First-principles data

compound & space group & theory & r2SCAN superconducting critical temperature from the anisotropic Eliashberg equations [K] & experiment \\
\hline
O1 Zn2 Zr4 & C2/m, no. 12 & anisotropic Eliashberg theory in r²SCAN & 6.8 & - \\
Cu1 Er2 Ga1 & P4/mmm, no. 123 & anisotropic Eliashberg theory in r²SCAN & 0.7 & - \\
Ca3Ir4Ge4 & I-43m & anisotropic Eliashberg theory in r²SCAN & 5.0 & superconducting temperature = 1.8 K (roughly, from the heat capacity, on a polycrystal) \\
Ca1 Hf1 Pt2 & P4/mmm, no. 123 & anisotropic Eliashberg theory in r²SCAN & 0.1 & - \\
As6 Rh7 Sc4 & Im$\bar{3}$m, no. 229 & anisotropic Eliashberg theory in r²SCAN & 0.8 & - \\
Li4 Pd3 Sc1 & Immm, no. 71 & anisotropic Eliashberg theory in r²SCAN & 0.0 & - \\
Sc3AgS & Pnma & anisotropic Eliashberg theory in r²SCAN & 0.0 & - \\
Ag1 Al1 Pd2 & P4/mmm, no. 123 & anisotropic Eliashberg theory in r²SCAN & 0.0 & - \\
Ba3 Sn5 & Cmcm, no. 63 & anisotropic Eliashberg theory in r²SCAN & 0.7 & - \\